Y2Zn17 (R-3m): theory against experiment

### Formation energy
| source | value | notes |
|---|---|---|
| PET-OMat-S (machine-learned potential) | -0.244 eV/atom | calculated |
| GGA-PBEsol | -0.266 eV/atom | calculated |
| GGA-PBE | -0.236 eV/atom | calculated |
| r²SCAN | -0.283 eV/atom | calculated |
| AM05 | -0.279 eV/atom | calculated |
| lab | -533 kJ/mol, or -0.291 eV/atom | formation enthalpy, 298 K, Zn vapour pressure |

### Lattice constant c
| source | value | notes |
|---|---|---|
| r²SCAN | 12.95 Å | calculated |
| GGA-PBEsol | 12.88 Å | calculated |
| GGA-PBE | 13.15 Å | calculated |
| lab | 13.141 Å | diffraction |
| lab | 13.139 Å | single crystal, single-crystal diffraction |

### Lattice constant a
| source | value | notes |
|---|---|---|
| GGA-PBE | 8.984 Å | calculated |
| r²SCAN | 8.867 Å | calculated |
| GGA-PBEsol | 8.812 Å | calculated |
| lab | 8.972 Å | diffraction |
| lab | 8.971 Å | single crystal, single-crystal diffraction |